Bi2NiFeO6 (space group P4mm)
functional: r²SCAN+U
density ρ: 8.53 g/cc

F<sub>8</sub>MnSb (space group Cmmm)
functional: r²SCAN+U+rVV10
calculated VBM–CBM gap: 2.42 eV

alpha-GaLiO<sub>2</sub>
functional: DFT-HSE06
calculated lowest direct bandgap: 6.15 eV
density ρ: 5.13 g/cc
ΔE vs. competing phases: 62 meV/atom
measured: GaLiO2 (Pna21): band gap = 5.6 eV (powder, optical band gap); GaLiO2 (orthorhombic, point group mm2, Pna21): density = 4.187 g/cm³ (single crystal)

Ag2ZrSe3 (space group C2/m)
functional: DFT-r2SCAN
heat of formation: -0.77 eV/atom

CsF<sub>6</sub>Mn<sub>2</sub> (space group Pnma)
functional: r²SCAN+U
largest atomic magnetic moment: 4.11 μ_B
saturation magnetic polarisation J<sub>s</sub>: 0.73 T
magnetic energy difference ΔE = E<sub>other</sub> − E<sub>FM</sub> (lowest-energy other order): 7 meV per magnetic atom

Ir<sub>2</sub>RuS<sub>4</sub> (space group C2/m)
functional: DFT-r2SCAN
bulk modulus B<sub>0</sub>: 141 GPa

Cl<sub>4</sub>Cs<sub>2</sub>Pb (space group I4/mmm)
functional: DFT-HSE06
calculated VBM–CBM gap: 3.44 eV

Sm4Fe3PdO12 (space group P-1)
functional: DFT-r2SCAN
current spin polarization P (maximized over direction): 0.0 %
max. AM spin splitting: 0.00 eV
avg. altermagnetic splitting ΔE<sub>avg</sub>: 0.000 eV

C<sub>2</sub>H<sub>5</sub>SCl (space group P2<sub>1</sub>)
functional: r²SCAN+D4
mean atomic volume: 11.7 A^3/atom

CaLi<sub>2</sub>Sn (space group Fm-3m)
functional: DFT-PBE
mean atomic volume: 20.9 A^3/atom

LuAgF4 (space group I4/mcm)
functional: HSE06 with spin-orbit coupling
calculated VBM–CBM gap: 4.15 eV

Li<sub>5</sub>O<sub>5</sub>Sb (space group C2/m)
functional: DFT-PBE
density ρ: 3.56 g/cc
ΔE vs. competing phases: -16 meV/atom
atomization energy per atom: 4.26 eV/atom

O<sub>6</sub>Ra<sub>2</sub>TcTi (space group Amm2)
functional: DFT-r2SCAN
largest atomic magnetic moment: 1.54 μ_B
saturation magnetic polarisation J<sub>s</sub>: 0.00 T
magnetic energy difference ΔE = E<sub>other</sub> − E<sub>FM</sub> (lowest-energy other order): -310 meV per magnetic atom

ClF<sub>5</sub>Mo<sub>2</sub> (space group I-4m2)
functional: r²SCAN+U
mean atomic volume: 22.5 A^3/atom

AlCr<sub>2</sub> (space group I4/mmm)
functional: DFT-r2SCAN
largest atomic magnetic moment: 2.38 μ_B
saturation magnetic polarisation J<sub>s</sub>: 0.00 T
magnitude of the spin polarisation P at the Fermi energy: 0.0 %
magnetic energy difference ΔE = E<sub>other</sub> − E<sub>FM</sub> (lowest-energy other order): -279 meV per magnetic atom
measured: ordered moment = 0.9 μB (for Cr, neutron diffraction)

AsMn<sub>4</sub>NaSe<sub>3</sub> (space group P1)
functional: r²SCAN+rVV10
mean atomic volume: 24.6 A^3/atom

Ge<sub>2</sub>Ir<sub>2</sub>La (space group P4/nmm)
functional: DFT-r2SCAN
heat of formation: -0.87 eV/atom

V2ReNi (space group Fm-3m)
functional: DFT-r2SCAN
largest atomic magnetic moment: 1.05 μ_B
saturation magnetic polarisation J<sub>s</sub>: 0.62 T
magnitude of the spin polarisation P at the Fermi energy: 54 %
magnetic energy difference ΔE = E<sub>other</sub> − E<sub>FM</sub> (lowest-energy other order): 17 meV per magnetic atom

MgO<sub>6</sub>Ra<sub>2</sub>W (space group Fm-3m)
functional: DFT-HSE06
calculated lowest direct bandgap: 4.39 eV

O<sub>3</sub>SbY (space group Pnma)
functional: DFT-r2SCAN
mean atomic volume: 14.8 A^3/atom

Br<sub>2</sub>KTl (space group P4/mmm)
functional: DD-r²SCANH with spin-orbit coupling
calculated VBM–CBM gap: 3.86 eV

Cs<sub>3</sub>F<sub>8</sub>Nb (space group I-42m)
functional: an optimally tuned hybrid (PBE-based, with a spin-orbit correction)
calculated lowest direct band gap minus fundamental band gap from the optimally tuned hybrid: 0.02 eV

F<sub>2</sub>La<sub>4</sub>O<sub>6</sub> (space group Cmm2)
functional: DFT-r2SCAN
calculated lowest direct bandgap: 2.76 eV

ILiO<sub>4</sub> (space group P2<sub>1</sub>/c)
functional: rev-vdW-DF2
density ρ: 4.83 g/cc
ΔE vs. competing phases: 131 meV/atom

Pb3IF5 (space group Cm)
functional: DFT-PBE
density ρ: 6.97 g/cc
ΔE vs. competing phases: 34 meV/atom
atomization energy per atom: 3.82 eV/atom

NiSb<sub>4</sub>Ti<sub>4</sub> (space group C2/m)
functional: DFT-r2SCAN
net spin moment: 0.00 μ_B/atom

BaF<sub>6</sub>Hf (space group Cmme)
functional: DFT-r2SCAN
calculated VBM–CBM gap: 8.04 eV

CoMgMn<sub>4</sub>Ni<sub>4</sub> (space group P4/m)
functional: DFT-r2SCAN
mean atomic volume: 12.4 A^3/atom

Cl<sub>5</sub>Cs<sub>2</sub>Mn (space group P4/mmm)
functional: r²SCANh
energy gap at the r²SCANh level: 2.00 eV
r²SCANh direct–fundamental gap difference: 0.02 eV

CsSScTe (space group Pnma)
functional: DFT-r2SCAN
net spin moment: 0.00 μ_B/atom

In<sub>2</sub>IrRh (space group P4/mmm)
functional: DFT-PBE
net spin moment: 0.00 μ_B/atom

Au<sub>3</sub>Ce<sub>3</sub>Sb<sub>4</sub> (space group I-43d)
functional: r²SCAN+rVV10
largest atomic magnetic moment: 1.01 μ_B